Calculated properties

Au2Ag5Al (space group Pbam), neutral Al-on-Ag antisite (site 1 of 3), 32-atom cell; DFT (PBEsol); N(E) within ~0.4 eV of EF: 0.284 states/eV per atom
lead monoxide(010) (space group P2₁2₁2₁), 8.2 Å film; HISS; calculated direct band gap: 3.420 eV; vs expt.: bulk PbO (P4/nmm): smallest direct gap = 2.84 eV (300 K, optical absorption)
NiGe4 (space group P4/nbm); hybrid DFT (HSE06) (remark: doubtful); N(E) within ~0.2 eV of EF: 0.272 states/eV per atom
Hf₃AuN (space group Pm3̄m); hybrid DFT (HSE06); ν_VRH: 0.263; longitudinal sound velocity vl (polycrystalline): 4.698 km s⁻¹; speed of sound (shear waves, polycrystal): 2.663 km s⁻¹; elastic-constant Debye temperature TD: 343.4 K